Simulation summary

formula	space group	system	functional	remark	result	lab value
BaIn2O4	R-3m	on the lattice of BaBi2O4	DD-r²SCANH	-	calculated minimum direct band gap 2.596 eV	unstrained BaIn2O4 (monoclinic, P21/c): band gap = 2.8 eV (powder, diffuse reflectance)
CdZn5SSe5	P3m1	-	DFT-LDA	-	calculated minimum direct band gap 1.162 eV	-
monoclinic C₁₀H₄Br₂N₄S₄	P2₁/c	external pressure of 1 GPa	HISS	-	calculated minimum direct band gap 2.031 eV; hole eff. mass (directional harmonic avg.) 1.051 m_e	-
trigonal Ga2 In1 P3	P3m1	-	DFT (PBEsol)	-	calculated minimum direct band gap 0.864 eV	-
Gd2S3-type yttrium sesquioxide	-	-	r2SCAN meta-GGA	-	calculated minimum direct band gap 3.297 eV	Y2O3 (cubic bixbyite, Ia-3): optical gap = 5.71 eV (powder, diffuse reflectance)
Pb5Cd2Se2Te5	R3m	-	HSE06 hybrid DFT	-	calculated minimum direct band gap 1.085 eV	-
tetragonal Cs2 F4 Sr1	I4/mmm	-	vdW-DF-cx	-	calculated minimum direct band gap 5.922 eV	-
tetragonal Ga1 I4 Na3	I4/mmm	[110] axis strained by +3%, remaining dimensions unchanged	HSE06 hybrid DFT	-	calculated minimum direct band gap 2.844 eV; energy difference ΔE with respect to the unstrained lattice 2.456 meV atom⁻¹; uniaxial stress (+ tensile, − compressive) 0.730 GPa	-
cubic Mg1 Mo5 Te8	F-43m	-	DFT (PBEsol)	doubtful: the gap is so narrow that the bands may be crossed or inverted	calculated minimum direct band gap 0.153 eV	-
orthorhombic sodium tetraselenophosphate	Pmn2₁	fixed Ag₃PSe₄ cell	AM05	-	calculated minimum direct band gap 1.375 eV	-
tetragonal K1 Na1 Se1	P4/nmm	-	CAM-B3LYP	-	calculated minimum direct band gap 5.701 eV	-
monoclinic C₄H₃BrN₂	P2₁/c	external pressure of 3 GPa	HSE06+D3(BJ)	-	calculated minimum direct band gap 4.327 eV	-
rhombohedral titanium nitride bromide	R-3m	fixed ZrNBr cell	HSE06+D3(BJ)	-	calculated minimum direct band gap 2.216 eV	-
tetragonal As1 Bi1 Ca2 O1 Sr2	I4mm	(110) plane strained biaxially by +1.5%	HSE06 hybrid DFT	-	calculated minimum direct band gap 1.640 eV; median energy of optical excitations 4.395 eV	-
tetragonal As1 Ba2 H1	P4/nmm	-	HSE06 hybrid DFT	-	calculated minimum direct band gap 1.308 eV; Voigt–Reuss–Hill shear modulus 19.19 GPa; aggregate Young's modulus Y (VRH) 48.76 GPa; C11 56.82 GPa; C12 28.56 GPa; C13 14.67 GPa	-
tetragonal lanthanum orthoniobate	I4₁/amd	-	HSE06 hybrid DFT	-	calculated minimum direct band gap 5.927 eV; Voigt–Reuss–Hill shear modulus 34.95 GPa; aggregate Young's modulus Y (VRH) 95.32 GPa; C11 200.8 GPa; C12 49.54 GPa; C13 77.42 GPa	LaNbO4 (monoclinic fergusonite, C2/c): band gap = 4.35 eV (powder, UV-vis diffuse reflectance)
ZrAs2O6F2	P-3m1	-	GW (G₀W₀@HSE06)	-	calculated minimum direct band gap 7.421 eV	-
tetragonal Be1 Ca1 O2	I-42d	(001) plane strained biaxially by +1%	r2SCAN meta-GGA	-	calculated minimum direct band gap 5.281 eV	-
Ga6AlInAs7Sb	Cm	-0.5% uniaxial strain along [001]	HSE06 hybrid DFT	-	calculated minimum direct band gap 1.079 eV	-
rocksalt yttrium(III) nitride	-	(111) plane strained biaxially by -1%	GW (G₀W₀@r²SCAN)	-	calculated minimum direct band gap 1.182 eV	unstrained YN (Fm-3m): smallest direct gap = 1.45 eV (powder, optical absorption edge)
antiperovskite Ca3SnO	Pm-3m	-1.5% biaxial strain in the (110) plane	HSE06 hybrid DFT	-	calculated minimum direct band gap 0.324 eV; energy difference ΔE with respect to the unstrained lattice 5.172 meV atom⁻¹; ⟨σ∥⟩ (tension positive) -2.345 GPa	-
orthorhombic Ag1 Au1 Ga2 S4	P222₁	-	HSE06 hybrid DFT	-	calculated minimum direct band gap 1.547 eV	-
Ge2H12B2N2	P21/c	-	optB88-vdW	-	calculated minimum direct band gap 4.035 eV	-
CsBe4Sb3	P4/mmm	-	HSE06 hybrid DFT	doubtful	calculated minimum direct band gap 0.227 eV	-
orthorhombic Ga1 N3 Sc1 Y1	Imm2	fixed YScInN₃ cell	DFT (PBEsol)	-	calculated minimum direct band gap 1.373 eV	-
rhombohedral Cl8 Mn3 Na2	R-3m	120° spin configuration	optB86b-vdW+U	-	calculated minimum direct band gap 4.171 eV	-
rhombohedral Mg2 O6 Ti1 Zr1	R3	(11-20) plane strained biaxially by +3%	HSE06 hybrid DFT	-	calculated minimum direct band gap 5.317 eV; median energy of optical excitations 9.036 eV	-
β-yttrium sulfofluoride	-	-	MS2	-	calculated minimum direct band gap 3.720 eV	-
monoclinic S5 Sb8 Se1 Te6	Pm	-	HSE06+D3(BJ)	-	calculated minimum direct band gap 0.415 eV	-
Ca5Te4Se	C2/m	-	HSE06 hybrid DFT	-	calculated minimum direct band gap 2.912 eV	-
stannic sulfide	-	sheet, -1.2% equibiaxial in-plane strain	HSE06@PBE	-	calculated minimum direct band gap 2.725 eV	-
monoclinic Ba1 O6 Sn1 Ti2	Cm	-	GW (G₀W₀@PBEsol)	-	calculated minimum direct band gap 3.585 eV	-